First-principles data

| compound | space group | system | functional | remark | result | measured |
|---|---|---|---|---|---|---|
| Ga<sub>3</sub>BP<sub>4</sub> | R3m | -1% [0001] uniaxial strain | PET-MAD-S 1.6 (machine-learned potential) | - | V/N 17.9 Å³/atom | - |
| CuSiSO2 | Pmc21 | at 1 GPa | vdW-DF-C09 | - | DOS near E<sub>F</sub> (about ±0.2 eV) 0.447 states/eV per atom | - |
| MnAl | Pm-3m | +1.6% biaxial strain in the (110) plane | rSCAN | - | total magnetic moment per atom 1.72 μB per atom | - |
| Ga2Al3N3P2 | R3m | at 2.5 GPa | PBEsol | - | frequency of the lowest Γ-point optical mode (negative values denote imaginary frequencies) 60.65 cm-1 | - |
| In<sub>4</sub>NP<sub>2</sub>As | Cm | - | N12 | - | V/N 22.9 Å³/atom | - |
| WTiS<sub>2</sub>Se<sub>2</sub> | R3m | - | rVV10 | - | frequency of the lowest Γ-point optical mode (negative values denote imaginary frequencies) 23.28 cm-1 | - |
| BeAl2SiN4 | I-42m | - | SevenNet-0 (machine-learned potential) | - | V/N 9.6 Å³/atom | - |
| Ge2SnSi5 | Cm | - | r2SCAN+rVV10 | doubtful: it includes the strain energy of another functional's geometry | heat of formation 0.19 eV atom⁻¹ | - |
| cadmium titanium oxide | Cmc2<sub>1</sub> | - | PBEsol | - | V/N 11.4 Å³/atom | CdTiO3 (Pna21): volume = 11.03 Å³/atom (diffraction) |
| Nb3Mo | Immm | - | PBEsol | without LO-TO splitting | highest optical phonon frequency at Γ 242 cm-1 | - |
| Na<sub>2</sub>Rh | Fm-3m | - | HSE06 | doubtful: the run may have ended in a false, metastable or unconverged electronic or spin state | frequency of the lowest Γ-point optical mode (negative values denote imaginary frequencies) 118.7 cm-1 | - |
| InAlB<sub>2</sub>P<sub>4</sub> | Pmm2 | under 5 GPa | r2SCAN | - | calculated E<sub>g</sub> 0.53 eV | - |
| NaLi<sub>2</sub>Sb | Fm-3m | - | PBEsol | - | calculated E<sub>g</sub> 0.68 eV | - |
| ZrNbAs | I4/mmm | +1.6% biaxial strain in the (001) plane | r2SCAN | - | calculated E<sub>g</sub> 0.00 eV | - |
| IrCu | R-3m | - | PET-OMAD-S (machine-learned potential) | - | Voigt–Reuss–Hill shear modulus 111.0 GPa; polycrystalline Young's modulus (Hill) 291.4 GPa; single-crystal elastic constant C11 471.6 GPa; single-crystal elastic constant C12 203.2 GPa; single-crystal elastic constant C13 146.9 GPa; single-crystal elastic constant C33 407.9 GPa | - |
| Ta<sub>3</sub>NbMo<sub>2</sub> | P4/mmm | - | PBEsol | - | frequency of the lowest Γ-point optical mode (negative values denote imaginary frequencies) 60.14 cm-1 | - |